First-principles data

Calculations on B27 FeB ((001)-plane biaxial strain: -1%) with DFT-PBE yield a magnetic moment of 0.59 μB per atom. Experiment gives unstrained FeB (Pnma) a saturation moment per atom of 0.56 μB (extrapolated to 0 K).

With GFN1-xTB (tight binding), we obtain for rocksalt TiC (at a pressure of 8 GPa) (remark: without LO-TO splitting) a highest-frequency Γ mode without LO–TO splitting of 412 cm-1.

With PET-OMAD-S (machine-learned potential), we obtain for TaNbN2 (P-3m1) a mean atomic volume of 10.4 Å³/atom.

With DFT (LDA), we obtain for wurtzite BeS (remark: doubtful: it includes the strain energy of another functional's geometry) a ΔE relative to the ZB phase of 1.43 meV/atom.

With WC, we obtain for SnLi8O6 (R-3) (at a pressure of 9 GPa) a theoretical lowest direct band-gap energy E_dir of 4.613 eV.

Calculations on Ta4N5 (I4/m) (-1% biaxial strain in the (110) plane) with DFT-PBEsol yield a density of electronic states g(E) within roughly 0.2 eV on either side of the Fermi level of 0.170 states/eV per atom, a strain energy of 5.015 meV/atom and an average of the two in-plane principal stresses (tension taken as positive) of -7.180 GPa.

Calculations on Zn2SnGeO6 (R3) (+2.4% biaxial strain in the (0001) plane, other dimensions held) with PET-OMat-S (machine-learned potential) yield a strain energy of 15.69 meV/atom and an average of the two in-plane principal stresses (tension taken as positive) of 8.749 GPa.

Calculations on rocksalt AlP with DFT (LDA) (remark: without LO-TO splitting) yield a highest-frequency Γ mode without LO–TO splitting of 248 cm-1. Measurements on AlP (F-43m) find a zone-centre TO phonon of 54.6 meV (300 K).

Calculations on Ge2BiSb3Te8 (Pm) with DFT-r2SCAN yield a mean atomic volume of 31.4 Å³/atom.

Calculations on PtO2 (Fm-3m) with DFT-r2SCAN yield a Fermi-surface average of vF of 5.040 10⁵ m/s and a total energy with respect to the rutile-type structure of 479.6 meV/atom.

With DFT-PBEsol, we obtain for SnGe3S2Se2 (Pm) a mh* (harmonic average over directions) of 0.372 m_0.

Calculations on BaSr2Sn3O9 (P4/mmm) (+3% biaxial strain in the (001) plane) with DFT-PBEsol (remark: doubtful) yield a mh* (harmonic average over directions) of 1.086 m_0 and a strain energy of 22.60 meV/atom.

Calculations on Co2VSi6 (P-3m1) with DFT-PBE yield an enthalpy of formation of -0.33 eV/atom.

Calculations on L10 CuAu ((001)-plane biaxial strain: +1%) with DFT-PBE yield a mean atomic volume of 15.1 Å³/atom. In experiments on unstrained CuAu (P4/mmm), the volume is 14.39 Å³/atom (diffraction).

Calculations on ZnCdS2 (P3m1) ((11-20)-plane biaxial strain: -2%) with Stillinger-Weber (force field) (remark: without LO-TO splitting) yield a highest-frequency Γ mode without LO–TO splitting of 470 cm-1.

With DFT-PBE, we obtain for InGa3Al2P6 (Pm) (+1.5% uniaxial strain along [010], other dimensions held) (remark: doubtful) a me* of 0.20 m_0.

With DFT-PBE, we obtain for Al2WHfN4 (P3m1) a density of electronic states g(E) within roughly 0.4 eV on either side of the Fermi level of 0.247 states/eV per atom.

Calculations on CrCuCs2F6 (I4/mmm) with PBE+U yield an enthalpy of formation of -2.72 eV/atom.

Calculations on FeCoPtNi (Pmmm) (-1.6% uniaxial strain along [001]) with PET-OMat-S (machine-learned potential) yield a mean atomic volume of 12.3 Å³/atom.

Calculations on AlGaBP3 (C2221) with WC yield a mh* (harmonic average over directions) of 0.310 m_0.

With AM05, we obtain for Ga3In5Pt4 (P-43m) (remark: doubtful) a density of electronic states g(E) within roughly 0.4 eV on either side of the Fermi level of 0.363 states/eV per atom.

With PBE+U, we obtain for Pt4EuC (Pnma) a mean atomic volume of 16.9 Å³/atom.

Calculations on LuLiO2 (I41/amd) with SevenNet-0+D3(BJ) (machine-learned potential) yield a mean atomic volume of 11.4 Å³/atom.

With MACE-MPA-0 (machine-learned potential), we obtain for TaFeSr2O6 (P4/mmm) (under +2.25% shear between [100] and [001]) a strain energy of 1.489 meV/atom and a shear component of the stress tensor of 1.625 GPa.